First-principles data

At the an estimate of Ce³⁺'s light (PBEsol ΔSCF and a learned potential's force constants, scaled to measurement) level, tetragonal Mg2LaPN4 in I-42m, no. 121 shows an estimated energy of Ce³⁺'s 5d-4f emission of 2.34 eV. According to an estimate of Ce³⁺'s light (r2SCAN+U ΔSCF and a learned potential's force constants, scaled to measurement), tetragonal Gd4Na5Si4O16F in I-4, no. 82 has an estimated energy of Ce³⁺'s 5d-4f emission of 3.20 eV. According to an estimate of Ce³⁺'s light (r2SCAN+U ΔSCF and a learned potential's force constants, scaled to measurement), Cs2NaGdBr6 in Fm-3m has an estimated energy of Ce³⁺'s 5d-4f emission of 3.37 eV. According to an estimate of Ce³⁺'s light (r2SCAN+U ΔSCF and a learned potential's force constants, scaled to measurement), orthorhombic AlCaSr2O4F in Ima2, no. 46 has an estimated energy of Ce³⁺'s 5d-4f emission of 3.14 eV.